Simulation summary

formula	space group	case	method	remark	computed band gap [eV]	measured
Li2SrTa2O7	I4/mmm	-	HSE06@PBE	-	4.03	band gap = 3.9 eV (powder, diffuse reflectance)
Ga2PAs	Pm	Pm order with 56% unlike pairs	DFT (PBE)	-	0.74	Ga2PAs (alloy, F-43m): band gap = 2.0 eV (300 K)
tetragonal Cs2SrGeI6	P4/mmm, tetragonal	P = 1.5 GPa	HSEsol	-	1.75	-
GeSi5	C2/m	-2% uniaxial strain along [010]	DFT (PBEsol)	-	0.23	-
monoclinic NaAgGa2S4	C2/m, monoclinic	P = 1 GPa	DFT (PBEsol)	-	0.89	-
Mn2Fe2PdNi3	P4mm	+1.5% uniaxial strain along [001], other dimensions held	DFT (PBEsol)	-	0.00	-
hexagonal RbSn2AsBr2	P-6m2, hexagonal	-	HSE06 hybrid DFT	doubtful: the step to a band edge, which was taken from another method's bands, may not hold here	0.00	-
trigonal Cd2HgZnS4	P3m1, trigonal	-3% strain along the [11-20] axis, no transverse cell relaxation	DFT (PBEsol)	-	0.54	-